Calculated properties

At the HSE level, RbCrS2 (R3m) (-2% biaxial strain in the (10-10) plane) shows a maximum spin magnetic moment on a single atom of 3.031 μB, an elastic strain energy of 7.022 meV atom⁻¹ and a mean in-plane normal stress in the tension-positive convention of -2.674 GPa.

At the GGA-PBEsol level, Ca2MnO3 (Immm) shows a maximum spin magnetic moment on a single atom of 4.248 μB.

According to HSE, double perovskite Ba2ErTaO6 has a maximum spin magnetic moment on a single atom of 2.959 μB.

According to HSE, the magnesium iron fluoride MgFeF6 (R-3) ((0001) biaxial strain, ε_∥ = +2.4%, ε_⊥ = 0) has a maximum spin magnetic moment on a single atom of 3.579 μB.

At the revTPSS level, the strontium copper palladium chloride Sr2CuPdCl8 (Fmmm) (remark: not the ground state) shows a maximum spin magnetic moment on a single atom of 0.530 μB.

At the r²SCAN level, the cadmium manganese iodide Cd2MnI6 (P-31m) (with the lattice vectors of Ca2MnI6) shows a maximum spin magnetic moment on a single atom of 4.494 μB.

According to HSE, the nickel gallium oxide NiGaO3 (P63/mmc) (biaxially strained by -1% in the (11-20) plane) has a maximum spin magnetic moment on a single atom of 1.004 μB, an elastic strain energy of -33.54 meV atom⁻¹ and a mean in-plane normal stress in the tension-positive convention of 2.233 GPa.

According to DFT-LDA, the manganese aluminum fluoride MnAlF5 (Immm) (biaxially strained by +1.6% in the (100) plane) has a maximum spin magnetic moment on a single atom of 4.566 μB. Experiment gives unstrained MnAlF5 (phase not stated) an ordered moment of 4.05 μB (for Mn, 1.2 K).

According to r²SCAN, CdMn4Se4Te (Cm) (on the lattice of CdZn4Se4Te) has a maximum spin magnetic moment on a single atom of 4.415 μB.

At the r²SCAN level, NiC2N2SeS (Cm) (uniaxial [010] strain of -1.5%) shows a maximum spin magnetic moment on a single atom of 1.462 μB.

According to r²SCAN, Sr2MnO2Cl2 (I4/mmm) has a maximum spin magnetic moment on a single atom of 4.213 μB.

According to r2SCANh, Fr2MoOI5 (I4mm) (uniaxial [110] strain of -3%) (remark: not the ground state) has a maximum spin magnetic moment on a single atom of 0.473 μB, an elastic strain energy of 1.152 meV atom⁻¹ and a uniaxial stress (+ tensile, − compressive) of -0.273 GPa.

According to HSE, Fr2MoOBr5 (I4mm) has a maximum spin magnetic moment on a single atom of 0.480 μB.

According to GGA-PBEsol, Eu3Sn2Se2Te3 (R3m) has a maximum spin magnetic moment on a single atom of 6.843 μB.

At the HSE level, CuNb2O6 (copper(II) niobate) (P-1) (remark: not the ground state) shows a maximum spin magnetic moment on a single atom of 0.774 μB.

According to PBEsol+SOC, the barium ruthenium indium oxide Ba2RuInO6 (Fm-3m) (biaxially strained by +1.5% in the (111) plane) (remark: not the ground state) has a maximum spin magnetic moment on a single atom of 1.865 μB and a largest absolute orbital contribution to an atom's magnetic moment of 0.044 μB.

According to DFT-LDA, TiNiIrSn intermetallic (I-4m2) (with the lattice vectors of TiIrRhSn) has a maximum spin magnetic moment on a single atom of 0.000 μB.

According to DFT-LDA, defect chalcopyrite manganese selenogallate (biaxially strained by -3.6% in the (001) plane) has a maximum spin magnetic moment on a single atom of 3.924 μB, an elastic strain energy of 10.91 meV atom⁻¹ and a mean in-plane normal stress in the tension-positive convention of -2.194 GPa. Experiment gives unstrained MnGa2Se4 (I-4) an ordered moment of 4.8 μB (for Mn, neutron powder diffraction at 4.2 and 3 K).

At the HSE level, Cu2MnSiSe4 (I-42m) shows a maximum spin magnetic moment on a single atom of 4.561 μB.

According to DD-r2SCANH, Ni3V2O8 (nickel orthovanadate) (Cmce) has a maximum spin magnetic moment on a single atom of 1.724 μB. When Ni3V2O8 (Cmce) is measured, the ordered moment is 2.28 μB (single crystal, for Ni, 0.1 K, single-crystal neutron diffraction).

At the WC level, CuGeF6 (P-1) (biaxially strained by -0.5% in the (001) plane) shows a maximum spin magnetic moment on a single atom of 0.721 μB.

At the GGA-PBEsol level, Cs2MoOBr5 (I4mm) shows a maximum spin magnetic moment on a single atom of 0.435 μB.

According to BLYP, MoBr3 (R-3c) (remark: not the ground state; doubtful: a missing or small moment may come from starting with too little spin, or none) has a maximum spin magnetic moment on a single atom of 0.000 μB.

At the r2SCAN+rVV10 level, MnS2 (manganese disulphide) (R-3m) (biaxially strained by +2.4% in the (0001) plane) shows a maximum spin magnetic moment on a single atom of 3.203 μB, an elastic strain energy of 10.61 meV atom⁻¹ and a mean in-plane normal stress in the tension-positive convention of 3.346 GPa. When unstrained MnS2 (pyrite, Pa-3) is measured, the ordered moment is 5 μB (for Mn).

At the HSE12s level, EuCuSF (P4/nmm) shows a maximum spin magnetic moment on a single atom of 6.886 μB.

According to HISS, MnCdCl2 (C2/m) has a maximum spin magnetic moment on a single atom of 4.639 μB.

At the optPBE-vdW level, CuCrO2 (copper(I) chromite) (Cmcm) (uniaxial [100] strain of +1.5%) shows a maximum spin magnetic moment on a single atom of 2.742 μB, an elastic strain energy of 1.408 meV atom⁻¹ and a uniaxial stress (+ tensile, − compressive) of 2.921 GPa. In experiments on CuCrO2 (R-3m), the ordered moment is 2.8 μB (for Cr, give or take 0.2, the largest moment of an elliptical helix, at 5 K, by neutron diffraction, on a single crystal).

At the r²SCAN level, stannite copper manganese tin sulfide shows a maximum spin magnetic moment on a single atom of 4.304 μB. In the lab, it shows an ordered moment of 4.28 μB (single crystal, for Mn, 2 K, single-crystal neutron diffraction).

According to MS1, the cobalt iron oxide CoFeO3 (R3c) has a maximum spin magnetic moment on a single atom of 3.908 μB.

At the HISS level, the lanthanum nickel oxide LaNiO4 (P-1) shows a maximum spin magnetic moment on a single atom of 0.906 μB.

At the r2SCAN+rVV10 level, the iron gallium sulfide Fe2Ga2S5 (P-3m1) (uniaxial [11-20] strain of +1.2%) (remark: not the ground state) shows a maximum spin magnetic moment on a single atom of 3.568 μB, an elastic strain energy of 0.230 meV atom⁻¹ and a uniaxial stress (+ tensile, − compressive) of 1.077 GPa.

At the optB86b-vdW level, the francium osmium fluoride FrOsF6 (R-3m) shows a maximum spin magnetic moment on a single atom of 2.174 μB.